{"compound": "ordered ZnSe₀.₅S₀.₅", "space_group": "P6₃mc", "system": "P3m1 order with 50% unlike pairs", "method": "Stillinger-Weber (force field)", "volume [Å³/atom]": 21}
{"compound": "HfMoSe₅ (hafnium molybdenum selenide)", "space_group": "I4mm", "system": "at 1 GPa", "method": "DFT-PBEsol", "volume [Å³/atom]": 39}
{"compound": "orthorhombic TiBaO₃", "system": "+1% biaxial strain in the (001) plane", "method": "PET-OMAD-S (machine-learned potential)", "volume [Å³/atom]": 13, "measured": "unstrained TiBaO3 (Amm2): volume = 12.87 Å³/atom (diffraction)"}
{"compound": "t-Te", "method": "PBE+D3(BJ)", "volume [Å³/atom]": 32, "measured": "volume = 33.99 Å³/atom (diffraction)"}
{"compound": "VSi (vanadium silicide)", "space_group": "Pnma", "method": "DFT-PBEsol", "volume [Å³/atom]": 13}
{"compound": "TiMoN₂ (titanium molybdenum nitride)", "space_group": "P6̄m2", "system": "at 4 GPa", "method": "PET-OMAD-S (machine-learned potential)", "volume [Å³/atom]": 9}
{"compound": "Pd₂AlSi₂ (palladium aluminum silicide)", "space_group": "P3̄m1", "method": "DFT-PBEsol", "volume [Å³/atom]": 15}
{"compound": "ordered W₀.₂₅Mo₀.₇₅Te₂", "space_group": "Pm", "system": "+3% biaxial strain in the (001) plane", "method": "PBE+D3(BJ)", "volume [Å³/atom]": 25}
{"compound": "Mg3Al4", "space_group": "C2/m", "system": "-1% biaxial strain in the (001) plane", "method": "PET-MAD-S 1.6 (machine-learned potential)", "volume [Å³/atom]": 18}
{"compound": "α-LiFeO2-type InLiO₂", "method": "WC", "volume [Å³/atom]": 11}
{"compound": "ordered PbS₀.₅Se₀.₅", "space_group": "R3̄m", "method": "DFT-PBEsol", "volume [Å³/atom]": 27}
{"compound": "TiKOSe", "space_group": "Pmm2", "method": "DFT-PBEsol", "volume [Å³/atom]": 23}